1. intermetallic GdPt2 (Fd-3m): DFT-PBE volume 19 Å^3/atom [experimental value: volume 18.54 Å³/atom (diffraction)]
2. beta-ruthenium tetraphosphide (P-1): revTPSS ΔH_f -0.4 eV per atom
3. β-LiAl (Fd-3m): vdW-DF3-opt2 ΔH_f -0.2 eV per atom [experimental value: formation enthalpy -48.1 kJ/mol (298 K)]
4. TlGaTe2 (I4/mcm): BLYP calculated energy gap 0.7 eV [experimental value: band gap 0.84 eV (thermal gap from electrical transport)]
5. cubic Laves phase HoPt2: DFT-r2SCAN cell length a 7.615 Å [experimental value: a = 7.586 Å (diffraction)]
6. hambergite (BBe2HO4): r2SCAN+rVV10 ΔH_f -2.6 eV per atom
7. TiOCl (Pmmn): PBE+D3 compression modulus 42 GPa [experimental value: bulk modulus 31 GPa (orthorhombic layered oxyhalide, ambient-pressure phase, 300 K, synchrotron x-ray powder diffraction)]
8. alpha-magnesium dihydride: revPBE+D3 cell length a 4.392 Å, unit cell dimension c 2.985 Å [experimental value: a = 4.517, c = 3.022 Å (rutile, tetragonal, 300 K, synchrotron powder XRD)]